DFT results

beta-NaVO3; DD-r2SCANH; calculated Eg 6.21 eV; vs measured: NaVO3 (C2/c): band gap 3.1 eV (powder, 295 K, diffuse reflectance)
Li2(N3)Cl (C222); DFT-PBE; volume 20.5 Å³ per atom
KCN (Amm2); DFT (r2SCAN); total magnetic moment per atom 0.00 μB/atom
SnB6O4N4 (C2); DFT (r2SCAN); volume 10.7 Å³ per atom